Calculated properties

Hf14Os20Ga11 (I4/m) / r2SCAN meta-GGA / density 16.38 g/cm³ / energy above competing phases 6 meV/atom / cohesive energy 6.85 eV/atom / states at Fermi level 0.09 per eV per atom
tetragonal ThRu₄Si₆ (I4̄2m) / r²SCAN+rVV10 / formation energy -0.63 eV/atom
cubic Ba₂CaWO₆ (Fm3̄m) / HSE06 hybrid DFT / calculated band gap 4.32 eV [experiment: Ba2CaWO6 (I4/m): band gap 3.6 eV (powder, diffuse reflectance)]
Si3(BO3)4 (I-43d) / r2SCAN meta-GGA / bulk modulus 25 GPa
orthorhombic SrZnO₂ (Pnma) / r2SCAN meta-GGA / density 5.59 g/cm³ / energy above competing phases -13 meV/atom / cohesive energy 4.56 eV/atom
orthorhombic Sc₃RuBr₄ (Pnma), (1 0 0) slab / r2SCAN meta-GGA / surface energy 0.07 J/m2
cubic Ba₈MgSc₃Nb₄O₂₄ (Pm3̄m) / r2SCAN meta-GGA / bulk modulus 152 GPa
tetragonal TlCdF₃ (P4/nmm) / r²SCAN+U, scaled to measurement / energy of Mn²⁺'s emission from r2SCAN+U 2.14 eV